Calculated properties

According to r²SCAN, La2N (P-3m1) has a theoretical electronic band gap of 0.0 eV. At the HSE06+D3(BJ) level, 1T-TaS<sub>2</sub> (+3.6% strain along [11-20], no Poisson relaxation) shows a theoretical electronic band gap of 0.0 eV. According to BLYP, CaCu<sub>2</sub>GeSi (#107) has a theoretical electronic band gap of 0.0 eV. At the r²SCAN level, ordered ZrSe<sub>0.5</sub>S<sub>0.5</sub> (#74) shows a theoretical electronic band gap of 0.0 eV. At the rSCAN level, Ca2AuP (R3m) shows a theoretical electronic band gap of 0.5 eV. According to r²SCAN, CdGa<sub>2</sub>Se<sub>2</sub>Te<sub>2</sub> (#5) has a theoretical electronic band gap of 1.5 eV. At the HSE level, Cu<sub>2</sub>HgSnS<sub>4</sub> (#121) (-2% [110] uniaxial strain) shows a theoretical electronic band gap of 0.8 eV. As measured, unstrained Cu2HgSnS4 (I-42m) has a band gap of 0.9 eV (powder, diffuse reflectance). According to rVV10, BiCu<sub>2</sub>Sn<sub>4</sub> (#166) has a theoretical electronic band gap of 0.0 eV.